Formula; Space group; Case; Method; Remark; Total magnetic moment per atom [Bohr magnetons per atom]; observed
MoCo2Pt; -; (100)-oriented film, ≈7 Å thick, Co → Rh substitution at the outermost Co sites; DFT (LDA); -; 0.17; -
Ni4SnSiO8; F-43m; -; TM; -; 0.57; -
TiMnO4 (100); I-4m2, #119; 7.4 Å thin film; DFT-r2SCAN; -; 0.50; -
CuSO4; P21/m, #11; 2D sheet, 1L; rVV10; not the ground state; 0.17; -
MnFe2Pt (100); I4/mmm, #139; 5.4 Å thin film; HSE12s; not the ground state; 2.84; -
Fe4Pd4Ni5; -; (100)-oriented film, approximately 9 Å thick, indexed in the ordered unit cell, with Co on the outermost Fe sites; DFT-PBEsol; -; 1.22; -
Fe2Ir; Cmcm; (001) surface, 4.0 Å film; DFT-r2SCAN; not the ground state; 2.15; -
Ca2SrFeO6; I4/m, #87; -; DFT-HSE06; doubtful: the run may have ended in a false, metastable or unconverged electronic or spin state; 0.27; -
Rb2VSe5 (001); C2, #5; 4.9 Å thin film; HISS; not the ground state; 0.12; -
Ta2Nb2CrN5; I4mm, #107; -; r²SCAN+rVV10; not the ground state; 0.30; -
FePt3; P63/mmc, #194; -; DFT-r2SCAN; -; 1.24; Fe0.25Pt0.75 (alloy, Fm-3m): saturation moment per atom 0.94 μB (4.2 K, magnetization)
CsVMo2O8; -; (10-10) film, about 15 Å thick; HISS; -; 0.17; -
MnFe2 (001); Fmmm, #69; 11.9 Å thin film; DFT (LDA); -; 1.68; -
Fe2Co3Ni2 (11-20); R3m, #160; 6.2 Å thin film; r²SCAN+rVV10; -; 1.88; -
NiAgCu2; R3m, #160; -; DFT-HSE06; doubtful; 0.23; -
Fe2Pd3Au (110); P4/mmm, #123; 3.9 Å thin film; DFT-HSE06; -; 1.31; -